DFT results

Within MACE-MPA-0 (machine-learned potential), MoNbTa in P3m1 is found to have an elastic stiffness c44 of 85.28 GPa, a Poisson's ratio (Voigt–Reuss–Hill average) of 0.390, a speed of sound (longitudinal, polycrystalline) of 5.085 km s⁻¹, a vt (polycrystal) of 2.163 km s⁻¹ and a Debye temperature from elastic wave velocities of 281.6 K.

Within PET-OMat-S (machine-learned potential), Ba2O6SbTa in P4/mmm is found to have an elastic stiffness c44 of 47.73 GPa, a Poisson's ratio (Voigt–Reuss–Hill average) of 0.281, a speed of sound (longitudinal, polycrystalline) of 5.280 km s⁻¹, a vt (polycrystal) of 2.916 km s⁻¹ and a Debye temperature from elastic wave velocities of 387.5 K.

Within bond-order (force field), Cd2SeTe in P3m1 is found to have an elastic stiffness c44 of 18.58 GPa, a Poisson's ratio (Voigt–Reuss–Hill average) of 0.319, a speed of sound (longitudinal, polycrystalline) of 3.394 km s⁻¹, a vt (polycrystal) of 1.751 km s⁻¹ and a Debye temperature from elastic wave velocities of 186.4 K.

PbSeTeZn in P3m1 was studied in WC, where its elastic stiffness c44 equals -17.51 GPa.

ClMgN3Zr2 in P4/mmm was studied in DFT (PBEsol), where its elastic stiffness c44 equals 28.28 GPa and its Poisson's ratio (Voigt–Reuss–Hill average) equals 0.303.

Within PET-MAD-S 1.6 (machine-learned potential), B2NbTi in P4/mmm is found to have an elastic stiffness c44 of 105.2 GPa, a Poisson's ratio (Voigt–Reuss–Hill average) of 0.226, a speed of sound (longitudinal, polycrystalline) of 8.031 km s⁻¹, a vt (polycrystal) of 4.778 km s⁻¹ and a Debye temperature from elastic wave velocities of 687.5 K.

GePbSSe in R3m was studied in MACE-MPA-0 (machine-learned potential), where its elastic stiffness c44 equals 12.67 GPa, its Poisson's ratio (Voigt–Reuss–Hill average) equals 0.299, its speed of sound (longitudinal, polycrystalline) equals 2.754 km s⁻¹, its vt (polycrystal) equals 1.476 km s⁻¹ and its Debye temperature from elastic wave velocities equals 167.0 K.

Be2Cd3S4Te in I-4m2 was studied in PET-OMat-S (machine-learned potential), where its elastic stiffness c44 equals 13.74 GPa, its Poisson's ratio (Voigt–Reuss–Hill average) equals 0.372, its speed of sound (longitudinal, polycrystalline) equals 4.296 km s⁻¹, its vt (polycrystal) equals 1.941 km s⁻¹ and its Debye temperature from elastic wave velocities equals 230.8 K.

When Al2O3 (R-3c) is measured, the Poisson's ratio is 0.26 (FP alumina fibre) and the transverse speed of sound is 6.402 km/s (295 K, Voigt-Reuss-Hill average of measured elastic constants). When Al2O3 (corundum, R-3c) is measured, the longitudinal speed of sound is 10.84 km/s. When Al2O3 (α, R-3c) is measured, the Debye temperature is 1035 K (low-temperature limit). alumina (Al2O3) in R-3 was studied in CHGNet 0.3.0 (machine-learned potential), where its elastic stiffness c44 equals 70.44 GPa, its Poisson's ratio (Voigt–Reuss–Hill average) equals 0.253, its speed of sound (longitudinal, polycrystalline) equals 8.945 km s⁻¹, its vt (polycrystal) equals 5.145 km s⁻¹ and its Debye temperature from elastic wave velocities equals 811.7 K.

La2Au4CdGe in R-3m was studied in SevenNet-l3i5 (machine-learned potential) (remark: doubtful: it relaxed to a cell whose proportions differ from the given one's by over 8%), where its elastic stiffness c44 equals 4.99 GPa.

AlInP2 in P-4m2 was studied in MACE-MPA-0 (machine-learned potential), where its elastic stiffness c44 equals 52.15 GPa.

Within MACE-MPA-0 (machine-learned potential), CoMg2 in P6222 is found to have an elastic stiffness c44 of 16.48 GPa, a Poisson's ratio (Voigt–Reuss–Hill average) of 0.334, a speed of sound (longitudinal, polycrystalline) of 5.285 km s⁻¹, a vt (polycrystal) of 2.641 km s⁻¹ and a Debye temperature from elastic wave velocities of 342.0 K.

Within DFT (PBEsol), Hg6S2SeTe3 in P31m (remark: doubtful) is found to have an elastic stiffness c44 of 10.69 GPa, a Poisson's ratio (Voigt–Reuss–Hill average) of 0.383, a speed of sound (longitudinal, polycrystalline) of 2.825 km s⁻¹, a vt (polycrystal) of 1.229 km s⁻¹ and a Debye temperature from elastic wave velocities of 132.4 K.

AlInSb2 in P-4m2 was studied in PET-OMat-S (machine-learned potential), where its elastic stiffness c44 equals 29.71 GPa, its Poisson's ratio (Voigt–Reuss–Hill average) equals 0.278, its empirical-model Hv equals 3.375 GPa, its speed of sound (longitudinal, polycrystalline) equals 3.886 km s⁻¹, its vt (polycrystal) equals 2.154 km s⁻¹ and its Debye temperature from elastic wave velocities equals 222.2 K.

In5AlP2Sb4 in P3m1 was studied in PET-OMAD-S (machine-learned potential), where its elastic stiffness c44 equals 18.73 GPa, its Poisson's ratio (Voigt–Reuss–Hill average) equals 0.312, its empirical-model Hv equals 3.095 GPa, its speed of sound (longitudinal, polycrystalline) equals 3.782 km s⁻¹, its vt (polycrystal) equals 1.977 km s⁻¹ and its Debye temperature from elastic wave velocities equals 211.1 K.

CoMnNi6 in P4/mmm was studied in PET-OMat-S (machine-learned potential), where its elastic stiffness c44 equals 129.7 GPa, its Poisson's ratio (Voigt–Reuss–Hill average) equals 0.284, its speed of sound (longitudinal, polycrystalline) equals 5.884 km s⁻¹, its vt (polycrystal) equals 3.230 km s⁻¹ and its Debye temperature from elastic wave velocities equals 480.9 K.